compound & space group & case & method & remark & result & lab value \\
\hline
LaO$_{12}$SbY$_6$ & R-3, #148 & - & r²SCAN & - & electron band mass 1.35 mₑ & - \\
As$_4$Rh$_6$Sc & P-6m2, #187 & Si substituting for As (9-fold site), 1 in 12 & r²SCAN & - & ΔE$_{sub}$ -1.2 eV & - \\
orthorhombic ruthenium diboride & - & (110) face, 7.3 Å film & MS0 & - & computed energy band gap 0.0 eV & bulk RuB2 (Pmmn): band gap 0 eV (a metal, no gap) \\
Cr4SnS8 & F-43m & (001) surface, 5.0 Å film & GGA-PBEsol & - & surface energy 0.4 J/m2 & - \\
C$_3$V$_4$ & Cmmm, #65 & neutral vanadium vacancy defect (4-fold site), 28-atom cell & LDA & - & N(E) within ~0.4 eV of E$_F$ 0.595 states/eV per atom & - \\
CaMg$_6$Y & P-6m2, #187 & neutral Y-on-Mg antisite defect (site 1 of 2), 48-atom cell & r2SCAN-L & - & N(E) within ~0.4 eV of E$_F$ 0.704 states/eV per atom & - \\
gallium-III & I4/mmm, #139 & (100) face, 11.2 Å film & r²SCAN & - & surface energy 0.5 J/m2 & Ga (Cmce): mean surface energy 0.77 J/m² (293 K) \\
BrCaO & C2/m, #12 & - & rVV10 & - & formation energy -2.3 eV atom⁻¹ & - \\
ordered Sr$_{0.5}$Ca$_{0.5}$S$_2$ & P4/nbm, #125 & - & r²SCAN & - & elastic stiffness c44 30.22 GPa; ν$_H$ 0.245; isotropic aggregate V$_P$ 5.716 km s⁻¹; polycrystalline shear wave velocity 3.321 km s⁻¹; elastic Debye temperature θ$_D$ 388.7 K & - \\
hcp cobalt & P6$_3$/mmc, #194 & - & r²SCAN & doubtful & cell spin magnetic moment 61.2 μ_B & - \\
CoSiV & R-3m, #166 & - & r2SCAN+rVV10 & - & computed max. energy gap near E$_F$ 0.213 eV; computed HOMO-LUMO energy gap ΔE$_{HL}$ 0.213 eV & - \\
Sr2AuAl & R3m & neutral Al-on-Au antisite, 52-atom cell & r²SCAN & - & mean outward NN displacement Δr around the defect 0.014 Å; largest displacement magnitude among host-lattice atoms 0.060 Å & - \\
Sc$_5$Te$_2$ & Cmcm, #63 & neutral Sc vacancy defect (site 2 of 5), 28-atom cell & GGA-PBEsol & doubtful: it relaxed to a cell whose proportions differ from the given one's by over 8% & N(E) within ~0.4 eV of E$_F$ 0.987 states/eV per atom & - \\
Al6P5As & C222 & S substituting for As, 1 in 6 & HSE06 & - & computed max. energy gap near E$_F$ 2.069 eV; computed HOMO-LUMO energy gap ΔE$_{HL}$ 0.000 eV & - \\
ordered PtS$_{0.5}$SeTe$_{0.5}$ & Cm, #8 & Sb substituting for Te (site 2 of 2), 16.7% Sb & HISS & - & N(E) within ~0.4 eV of E$_F$ 0.081 states/eV per atom & - \\
Co$_2$LaY & Amm2, #38 & (010) face, 10.0 Å film & r²SCAN & - & surface energy 1.3 J/m2 & - \\
FePt$_2$Ti & P4/mmm, #123 & Ni substituting for Fe, 1 in 8 & r2SCAN+rVV10 & doubtful & N(E) within ~0.4 eV of E$_F$ 0.447 states/eV per atom; spin polarization ratio near the Fermi energy -64.93 %; cell spin magnetic moment 13.05 μ_B; largest single-site spin moment (m$_{max}$) 2.835 μ_B & - \\
NO$_5$V$_2$W & Cm, #8 & middle pair & r²SCAN & - & unit-cell parameter a 6.693 Å; unit cell dimension b 6.490 Å; c-axis length 8.829 Å; shortest N–N distance 4.077 Å & - \\
B$_6$MoZr$_2$ & P6/mmm, #191 & (10-10) face, 4.6 Å film & GGA-PBEsol & - & surface energy 3.0 J/m2 & - \\
La2Ir4GaAs3 & P-4m2 & neutral As vacancy (5-fold site), 30-atom cell, from the pure elements & BEEF-vdW & doubtful: it includes the strain energy of another functional's geometry & ΔE$_f$ 2.5 eV & - \\
BNb$_2$Ru$_6$ & Fm-3m, #225 & Ta substituting for Nb, 1 in 8 & optB86b-vdW & - & N(E) within ~0.4 eV of E$_F$ 0.737 states/eV per atom & - \\
vanadium diselenide & - & nanosheet & GGA-PBEsol & - & work function 5.5 eV & - \\
MgHf4Se8 & R-3m & Zr substituting for Hf (site 1 of 2), 1 in 8 & optPBE-vdW & - & N(E) within ~0.4 eV of E$_F$ 0.349 states/eV per atom & - \\
BaGaPtSn$_2$ & I4mm, #107 & Y substituting for Ba, 1 in 5 & r²SCAN & - & ΔE$_{sub}$ 0.7 eV & - \\
Sn3GeSi2 & Cm & - & GGA-PBEsol & - & formation energy 0.1 eV atom⁻¹ & - \\
ordered In$_{0.25}$Ga$_{0.75}$Te$_{0.75}$S$_{0.25}$ & P3m1, #156 & neutral interstitial In, 32-atom cell & rVV10 & - & computed max. energy gap near E$_F$ 0.262 eV; computed HOMO-LUMO energy gap ΔE$_{HL}$ 0.000 eV & - \\
Ir2Cu2S3O3 & Cm & - & GGA-PBEsol & - & mean atomic volume 15 Å³/atom & - \\
Al$_5$Pt$_2$Ta & Fmmm, #69 & - & HSE06 & - & mean atomic volume 15 Å³/atom & - \\
BFeIr & Fdd2, #43 & - & r²SCAN & - & total magnetic moment per atom 1.0 μB/atom & - \\
Ru5AuGa6 & Immm & (001) surface, 12.7 Å film & optB88-vdW & - & N(E) within ~0.2 eV of E$_F$ 0.713 states/eV per atom & - \\
Au$_2$CTi$_2$ & R-3m, #166 & (10-11) face, 10.5 Å film & HISS & - & work function 3.8 eV & - \\
Pb8Sn2Se5Te5 & P1 & Cl substituting for Te (site 2 of 5), 1 in 10 & r²SCAN & - & computed max. energy gap near E$_F$ 0.351 eV; computed HOMO-LUMO energy gap ΔE$_{HL}$ 0.000 eV & - \\